HSE06 run on SnGeSeTe (space group R3m), (0 1 0)-oriented surface, 6.3-Å-thick slab (remark: doubtful: it includes the strain energy of another functional's geometry) finished: surface energy = 0.31 J/m^2
HSE06 run on Cu2GeS3 (space group Imm2), (0 1 0)-oriented surface, 11.0-Å-thick slab finished: calculated energy band gap = 0.75 eV; vs experimental value: bulk Cu2GeS3 (Cc): band gap 1.59 eV (exciton photoluminescence)
MVS run on RbO4I (space group I41/a), (001) surface, 12.9 Å film finished: calculated energy band gap = 3.95 eV
rev-vdW-DF2 run on TaIr3Si2 (space group P4/mmm) finished: DOS near EF (about ±0.4 eV) = 0.492 states/eV per atom
PBEsol run on K2UO4 (space group I4/mmm), (0 0 1)-oriented surface, 6.6-Å-thick slab finished: surface energy = 0.21 J/m^2
PBEsol run on Ti5Mo (space group P-1), neutral missing molybdenum atom, 36-atom host supercell finished: DOS near EF (about ±0.4 eV) = 1.370 states/eV per atom
LDA run on Mg4IrCu2 (space group R-3m), (0001)-oriented surface, 21.1-Å-thick slab finished: work function Φ = 3.50 eV
PBEsol run on Ba2Pd6GaAl (space group R-3) finished: bulk elastic modulus = 78 GPa